Computed values

| Formula | Symmetry | System | Functional | V/N [Å^3/atom] | measured |
|---|---|---|---|---|---|
| cubic SiO₂ | P2₁3 | +1.2% uniaxial strain along [110] | PBEsol | 15.7 | unstrained SiO2 (P213): volume = 15.29 Å³/atom (diffraction) |